{"compound": "Y4SbP2Se", "space_group": "P2/m", "method": "GGA-PBEsol", "Debye temperature (elastic) [K]": 361.1}
{"compound": "Mn3HgTe4", "space_group": "P1", "method": "HSE", "maximum local spin moment [Bohr magnetons]": 4.482}
{"compound": "HfPdAgAl", "space_group": "F-43m", "system": "lattice fixed to that of HfPdAgIn", "method": "r²SCAN", "electron-phonon resistivity at 300 K [uOhm cm]": 49.0}
{"compound": "CsLiMnTe2", "space_group": "I-4m2", "system": "biaxially strained by -0.8% in the (001) plane", "method": "HSE", "remark": "not the ground state", "lowest optical phonon frequency at Γ (imaginary shown as negative) [cm⁻¹]": 46.24}
{"compound": "Mg2Lu3In", "space_group": "P-3m1", "method": "MS-PBEl", "formation energy per atom [eV/atom]": -0.22}
{"compound": "Sr3Ca3Ga4As8", "space_group": "C2", "method": "rev-vdW-DF2", "volume [Å³/atom]": 26.1}
{"compound": "Fe2Co3Ge", "space_group": "P-3m1", "system": "-1% strain applied along the [0001] axis", "method": "MACE-MPA-0 (machine-learned potential)", "remark": "without LO-TO splitting", "highest phonon wavenumber at q = 0 (without LO–TO splitting) [cm⁻¹]": 264}
{"compound": "TaNb2Pt3", "space_group": "P4/mmm", "method": "MACE-MPA-0 (machine-learned potential)", "GH [GPa]": 110.2, "modulus of elasticity (Hill average) [GPa]": 288.0, "single-crystal elastic constant C11 [GPa]": 415.4, "single-crystal elastic constant C12 [GPa]": 149.4, "single-crystal elastic constant C13 [GPa]": 167.4, "single-crystal elastic constant C33 [GPa]": 438.7}
{"compound": "La2AlSi", "space_group": "Pmc21", "method": "GGA-PBEsol", "remark": "without LO-TO splitting", "highest phonon wavenumber at q = 0 (without LO–TO splitting) [cm⁻¹]": 332}
{"compound": "CdZn3S3Te", "space_group": "P3m1", "system": "under 2 GPa", "method": "HSE", "lowest optical phonon frequency at Γ (imaginary shown as negative) [cm⁻¹]": 38.65}
{"compound": "BePb3Sn2Te6", "space_group": "C2/m", "method": "PET-OMAD-S (machine-learned potential)", "lowest optical phonon frequency at Γ (imaginary shown as negative) [cm⁻¹]": -250.4}
{"compound": "HfS2", "space_group": "R-3m", "system": "under 0.5 GPa", "method": "HSE06+D3", "calculated energy gap [eV]": 1.78, "expt.": "HfS2 (C6) at ambient pressure: band gap 1.96 eV (indirect)"}
{"compound": "Nb2VCN2", "space_group": "Cm", "method": "LDA", "electronic DOS in a window of about ±0.2 eV centered on the Fermi energy [states/eV per atom]": 0.508}
{"compound": "Na2YBiTe3Se", "space_group": "Pm", "system": "biaxially strained by +2% in the (010) plane", "method": "r²SCAN", "length of lattice vector a [angstrom]": 7.801, "length of lattice vector b [angstrom]": 4.323, "lattice parameter c [angstrom]": 7.993, "density [g cm⁻³]": 5.244, "average nearest-neighbor distance [angstrom]": 3.040, "shortest Bi–neighbor distance in the first coordination shell [angstrom]": 3.025}
{"compound": "NiSc", "space_group": "Pm-3m", "method": "LDA", "electronic DOS in a window of about ±0.4 eV centered on the Fermi energy [states/eV per atom]": 0.660}
{"compound": "Ta4Nb4NiPd3", "space_group": "I4mm", "method": "MACE-MPA-0 (machine-learned potential)", "GH [GPa]": 67.69, "modulus of elasticity (Hill average) [GPa]": 182.0, "frequency of the highest optical mode at Γ in the computed cell [cm⁻¹]": 215.2, "mixing energy relative to TaNbPd and TaNbNi in the P4/nmm structure [meV atom⁻¹]": 18.07, "Poisson's ratio νH in the Hill approximation": 0.345, "vL (polycrystal) [km s⁻¹]": 4.840}
{"compound": "SiO2", "space_group": "I-42d", "method": "PET-MAD-S 1.6 (machine-learned potential)", "volume [Å³/atom]": 14.9, "expt.": "SiO2 (P3221): volume 12.54 Å³/atom (diffraction)"}
{"compound": "ScAl3B8", "space_group": "P6/mmm", "method": "GGA-PBEsol", "electronic DOS in a window of about ±0.4 eV centered on the Fermi energy [states/eV per atom]": 0.170, "frequency of the highest optical mode at Γ in the computed cell [cm⁻¹]": 980.5, "mixing energy relative to ScB2 and AlB2 in the P6/mmm structure [meV atom⁻¹]": 7.225}
{"compound": "Hg3SSe2", "space_group": "P3m1", "system": "-2.4% strain applied along the [11-20] axis", "method": "PBE0", "remark": "doubtful: the k-mesh, or the interpolation on it, may be too coarse", "calculated smallest direct gap [eV]": 0.501}
{"compound": "Ni4Zn3Al", "space_group": "I4/mmm", "method": "SevenNet-l3i5 (machine-learned potential)", "formation energy per atom [eV/atom]": -0.37}
{"compound": "Sn3Si5GeC3", "space_group": "Cm", "system": "+1.5% biaxial strain in the (001) plane", "method": "HISS+SOC", "calculated energy gap [eV]": 0.59}
{"compound": "WTiSe3Te", "space_group": "P3m1", "method": "HSE06+D3(BJ)", "volume [Å³/atom]": 20.5}
{"compound": "CrAu3", "space_group": "Pm-3m", "method": "SevenNet-l3i5 (machine-learned potential)", "remark": "without LO-TO splitting", "highest phonon wavenumber at q = 0 (without LO–TO splitting) [cm⁻¹]": 114}
{"compound": "RbNaZn2Sb2", "space_group": "P-3m1", "method": "PET-OMat-S (machine-learned potential)", "formation energy per atom [eV/atom]": -0.33}